formula & space group & system & experiment & method & remark & result \\
\hline
HfPtSe$_4$ & C2/m, No. 12 & using the TiPtSe$_4$ cell parameters & - & rev-vdW-DF2 & - & average DOS within approximately ±0.2 eV of the Fermi level 0.197 states/eV per atom \\
B3 MgO & - & using the ZnO cell parameters & unstrained MgO (cubic, Fm-3m): bulk modulus 160 GPa & PET-OMat-S+D3(BJ) (machine-learned potential) & - & bulk modulus 114 GPa \\
WPt$_3$SSe$_7$ & P3m1, No. 156 & - & - & rev-vdW-DF2 & - & ρ 8.980 g cm⁻³; nearest-neighbor distance averaged over all atoms 2.518 angstrom; a-axis length 3.669 angstrom; lattice parameter c 21.48 angstrom; average W-site bond length (6 nearest neighbors) 2.553 angstrom \\
TiNiSi$_2$ & P4/mmm, No. 123 & under uniaxial strain of +2.4% in the [001] direction & - & DFT-PBEsol & - & average DOS within approximately ±0.2 eV of the Fermi level 0.504 states/eV per atom; average Fermi velocity 4.129 10⁵ m/s; strain energy 4.458 meV atom⁻¹; uniaxial tensile stress (negative in compression) 4.995 GPa \\
ordered Cd$_{0.5}$Mg$_{0.5}$Se & P3m1, No. 156 & - & - & MACE-MPA-0+D3(BJ) (machine-learned potential) & - & formation energy from the elements -0.9 eV/atom \\
KAgO & F$\bar{4}$3m, No. 216 & - & KAgO (I-4m2): volume 22.34 Å³/atom (diffraction) & MACE-MPA-0 (machine-learned potential) & - & V/N 19 Å³/atom \\
tetragonal BaTiO$_3$ & P4mm, No. 99 & - & volume 12.81 Å³/atom (298 K, diffraction) & rigid-ion Morse (force field) & doubtful & V/N 13 Å³/atom \\
CsBe3FeF9 & P1 & - & - & PBE+U & - & a-axis length 6.923 angstrom; length of lattice vector b 6.941 angstrom; lattice parameter c 10.04 angstrom \\
FeMo$_2$ & P$\bar{3}$m1, No. 164 & P$\bar{3}$m1 ordering, 67% unlike pairs & - & DFT (LDA) & doubtful: it includes the strain energy of another functional's geometry & E − E(P$\bar{3}$m1 order, 50% unlike pairs) 3.224 meV atom⁻¹ \\
CoAgAl$_2$ & P4/mmm, No. 123 & (001) in-plane biaxial strain of -3.6% & - & DFT (LDA) & - & average DOS within approximately ±0.2 eV of the Fermi level 0.527 states/eV per atom; average Fermi velocity 4.402 10⁵ m/s; largest atomic spin magnetic moment 0.000 μB; strain energy 15.42 meV atom⁻¹; mean in-plane stress σ$_∥$ (positive = tensile) -5.611 GPa \\
Ti2S3Se & - & sheet, +2% uniaxial strain along a shortest lattice vector & - & DFT-PBE & - & strain energy 2.878 meV atom⁻¹; uniaxial membrane stress (negative in compression) 1.388 N/m \\
diamond-cubic Ge & Fd$\bar{3}$m, No. 227 & - & volume 22.64 Å³/atom (298 K, diffraction) & optB88-vdW & - & V/N 24 Å³/atom \\